Calculated properties

LaYIr2Zn (space group Pmmn), at 6 GPa by r2SCAN meta-GGA → cell volume per atom 20.1 Å^3/atom
PdInSb4 (space group P4/mmm) by HSEsol → calculated E_g 0.00 eV
Ge3Sn3Se4Te2 (space group C2/m) by PET-OMAD-S (machine-learned potential) → formation energy -0.23 eV atom⁻¹
Li2TiCl6 (space group P-31m) by r²SCAN-L (remark: doubtful: it includes the strain energy of another functional's geometry) → formation energy -1.87 eV atom⁻¹
Bi2O2Se (space group I4/mmm), +0.75% shear strain between [001] and [100] by DFT (PBEsol) (remark: doubtful) → directional harmonic mean hole mass ⟨1/m_h*⟩⁻¹ 0.466 m_e; vs experiment: unstrained Bi2O2Se (I4/mmm): hole mass = 0.3 m_e (single crystal, transverse, ARPES)
ScTaZn4 (space group P63mc) by DFT-LDA → DOS near E_F (about ±0.4 eV) 0.979 states/eV per atom
RuPd5 (space group C2/m) by RPA@PBEsol (remark: doubtful: it includes the strain energy of another functional's geometry) → formation energy 0.08 eV atom⁻¹
VCl3, 2D sheet, on the lattice of TiCl3 by DFT (PBEsol) → work function φ 5.73 eV